DFT results

Task: estimate the rev-vdW-DF2 result for tetragonal ordered Sn0.5Ge0.5O [P4/nmm] (uniaxial ε_[110] = +3%, ε_⊥ = 0).
Answer: E_strain 7.958 meV/atom and uniaxial stress (tension positive) 5.452 GPa

Q: What does MACE-MPA-0 (machine-learned potential) give for tetragonal ordered Cd0.8Hg0.2S [I-4m2]?
A: The heat of formation is -0.54 eV/atom.

Q: What does HSE06@PBE give for MgSnO2 [Imma] (-3.6% uniaxial strain along [010])?
A: The calculated minimum vertical band gap is 2.218 eV.

Task: estimate the r2SCAN result for tetragonal ZrNbN2 [P4/mmm] ([110] axis strained uniaxially by -1%).
Answer: calculated E_g 0.00 eV

Task: estimate the PBE result for monoclinic Mo2Mn4Fe11C5 [C2/m].
Answer: magnetization M 1.10 μB per atom

Q: What does r2SCAN give for rhombohedral LaYAlGaO6 [R3] (under biaxial strain of +3% in the (0001) plane, other dimensions fixed)?
A: The CBM effective mass is 0.54 m₀.

Q: What does r2SCAN give for Cd5Se4Te [C2/m] (at 0.5 GPa)?
A: The a is 13.55 Å, the lattice constant b is 4.057 Å, the unit-cell edge length c is 10.01 Å, the mass per unit volume is 6.981 g/cm³, the mean nearest-neighbour distance is 2.794 Å and the mean bond length between the Cd site and its 6 nearest neighbours is 2.883 Å.

Q: What does PBE give for Fe3Pt2 [P4/mmm]?
A: The mass per unit volume is 13.64 g/cm³, the mean nearest-neighbour distance is 2.623 Å, the a is 2.751 Å, the unit-cell edge length c is 17.93 Å and the mean bond length between the Pt site and its 12 nearest neighbours is 2.711 Å.

Q: What does PET-OMAD-S (machine-learned potential) give for GeSn4C5 [R3m]?
A: The wavenumber of the lowest-lying optical phonon at the Brillouin zone centre (negative if imaginary) is 15.89 cm-1.

Task: estimate the PBEsol result for CsCu4S3 [P4/mmm] (on the lattice of RbCu4S3).
Answer: DOS near E_F (about ±0.2 eV) 0.464 states/eV per atom

Task: estimate the PBE result for rhombohedral Hf2Ti2VN5 [R-3m] ([11-20] axis strained uniaxially by -3%).
Answer: average volume per atom 10.1 Å³/atom

Task: estimate the PBE result for rhombohedral Zn2SnGeO6 [R3].
Answer: C33 262.9 GPa, C44 74.04 GPa, Poisson's ratio (Hill) 0.301, aggregate compressional wave velocity V_P 6.712 km/s, S-wave velocity of the polycrystalline material 3.581 km/s and Debye temperature (elastic) 538.1 K

Task: estimate the GW (G0W0 from PBE) result for hexagonal MoSSe [P63mc] ((0001) in-plane biaxial strain of +1.5%).
Answer: calculated minimum vertical band gap 1.885 eV

Task: estimate the PBE result for Cu2AuAg [Pmm2].
Answer: DOS near E_F (about ±0.2 eV) 0.296 states/eV per atom

Task: estimate the rev-vdW-DF2 result for monoclinic Pb4SSeTe2 [C2/m] ([100] axis strained uniaxially by +0.75%).
Answer: calculated minimum vertical band gap 0.609 eV

Q: What does MACE-MPA-0 (machine-learned potential) give for tetragonal Cu2InGaSe4 [I-4]?
A: The average volume per atom is 24.0 Å³/atom.

Q: What does PBEsol give for tetragonal GeHfO3 [I4/m] (remark: doubtful)?
A: The hole effective mass (harmonic mean over directions) is 1.512 m₀.

Q: What does PBE give for Sn2BiNbO6 [P4/mmm]?
A: The DOS near E_F (about ±0.2 eV) is 0.204 states/eV per atom.

Q: What does BLYP give for cubic TiN [Fm-3m] (constrained to the ZrN lattice)?
A: The DOS near E_F (about ±0.2 eV) is 0.671 states/eV per atom and the avg. Fermi velocity v_F is 4.830 10⁵ m/s.

Task: estimate the HSE06 result for rhombohedral BiSb [R3m].
Answer: calculated minimum vertical band gap 0.596 eV

Q: What does PBE+D3(BJ) give for Ge2S3Se [P3m1] (remark: without LO-TO splitting)?
A: The highest phonon wavenumber at q = 0 (without LO–TO splitting) is 392 cm-1.

Q: What does PW91 give for hexagonal ordered CdSe0.5Te0.5 [P-6m2] (remark: doubtful: it includes the strain energy of another functional's geometry)?
A: The heat of formation is -0.34 eV/atom.

Q: What does PBEsol give for bcc Fe?
A: The average volume per atom is 10.8 Å³/atom.
In the lab, it shows a volume of 11.76 Å³/atom (298 K, diffraction).

Q: What does LDA give for cubic YAg3C [Pm-3m] (constrained to the ScAg3C lattice) (remark: without LO-TO splitting)?
A: The highest phonon wavenumber at q = 0 (without LO–TO splitting) is 505 cm-1.

Task: estimate the PBE result for cubic Na2O [Fm-3m] ([111] axis strained uniaxially by +1.2%).
Answer: static dielectric constant 7.7
In experiments on unstrained Na2O (Fm-3m), the static permittivity is 15 (at 450 MHz).

Task: estimate the GFN1-xTB (tight binding) result for orthorhombic ordered Zr0.25Ti0.75O2 [C222].
Answer: average volume per atom 10.8 Å³/atom

Q: What does PBE+D3 give for cubic Sr3SbCl3 [Pm-3m]?
A: The calculated minimum vertical band gap is 1.560 eV.

Task: estimate the r2SCAN result for monoclinic Hg3ZnCdSeTe4 [Cm] ((010) in-plane biaxial strain of +2.4%).
Answer: E_strain 8.284 meV/atom and ⟨σ_∥⟩ (tension positive) 1.688 GPa

Task: estimate the LDA result for trigonal TiOsSb [P31m].
Answer: DOS near E_F (about ±0.2 eV) 0.584 states/eV per atom

Q: What does PW91 give for rhombohedral AlCu [R-3m]?
A: The DOS near E_F (about ±0.2 eV) is 0.326 states/eV per atom and the avg. Fermi velocity v_F is 9.640 10⁵ m/s.

Q: What does r2SCAN give for tetragonal ordered Cs0.25Rb0.75Au [P4/mmm] (P4/mmm-ordered, unlike-pair fraction 33%)?
A: The ΔE relative to the Im-3m configuration is -3.921 meV/atom.

Task: estimate the r2SCAN result for cubic Ag [Im-3m] (remark: doubtful).
Answer: structural energy difference ΔE relative to the fcc phase 40.82 meV/atom